Calculated properties

PET-OMAD-S (machine-learned potential) run on CuLi2AgS2 (P-6m2, hexagonal) finished: E_f = -0.60 eV per atom
WC run on In2TeS (Ima2) finished: E_f = -0.35 eV per atom
LAK run on Zn2MgS2Se (P3m1, trigonal) finished: E_f = -1.23 eV per atom
PET-OMat-S (machine-learned potential) run on Mg2Cd3Se4Te (Cm, monoclinic) finished: E_f = -0.81 eV per atom
SevenNet-0 (machine-learned potential) run on Bi2TaSbO8 (Cm) finished: E_f = -1.84 eV per atom
MACE-MPA-0 (machine-learned potential) run on ZnSnO3 (Pca21) finished: E_f = -1.64 eV per atom
revTPSS run on lanthanum indate (P3m1, trigonal) (remark: doubtful: it includes the strain energy of another functional's geometry) finished: E_f = -2.38 eV per atom
SCAN run on BaNbAsO6 (P312) finished: E_f = -2.46 eV per atom
PBE+U run on VNiO3F2 (Cmcm, orthorhombic) finished: E_f = -1.99 eV per atom
DFT-PBEsol run on Al2PtTi (Pmc2_1, orthorhombic) finished: E_f = -0.61 eV per atom
DFT-PBE run on AlInYN3 (C2/m, monoclinic) (remark: doubtful: it includes the strain energy of another functional's geometry) finished: E_f = -0.84 eV per atom
DFT-PBEsol run on YTaO4 (P-4m2) finished: E_f = -3.17 eV per atom [measured: YTaO4 (M' monoclinic, P2/c): formation enthalpy -2067 kJ/mol (powder, 298 K, oxide melt solution calorimetry with literature oxide enthalpies)]
DFT-PBE run on AuPtCs2F6 (Fm-3m, cubic) finished: E_f = -1.71 eV per atom
DFT-PBEsol run on TaV2N3 (P-6m2) finished: E_f = -1.33 eV per atom
DFT-PBEsol run on AlBiSc2O6 (P-6m2, hexagonal) finished: E_f = -2.59 eV per atom
DFT (LDA) run on WMoS4 (P-6m2, hexagonal) (remark: doubtful: it includes the strain energy of another functional's geometry) finished: E_f = -1.06 eV per atom
DFT-PBE run on Sc4InGaN6 (C2/m) finished: E_f = -1.18 eV per atom
DFT-PBE run on CuCoNiAl3 (P3m1) finished: E_f = -0.48 eV per atom
DFT-PBEsol run on Ru2N (P42/mnm) finished: E_f = 0.31 eV per atom
DFT (LDA) run on GeSiC2 (P-6m2, hexagonal) finished: E_f = 0.65 eV per atom
SCAN run on SnTiSe4 (Imma, orthorhombic) (remark: doubtful: it includes the strain energy of another functional's geometry) finished: E_f = -0.74 eV per atom
DFT-PBEsol run on Heusler Co2NiGe (Fm-3m, cubic) finished: E_f = -0.15 eV per atom
PET-MAD-S 1.6+D3(BJ) (machine-learned potential) run on Li2LaBiS4 (C2/m) finished: E_f = -1.57 eV per atom
DFT (r2SCAN) run on Pb2SiGe3 (Cm, monoclinic) (remark: doubtful: it includes the strain energy of another functional's geometry) finished: E_f = 0.25 eV per atom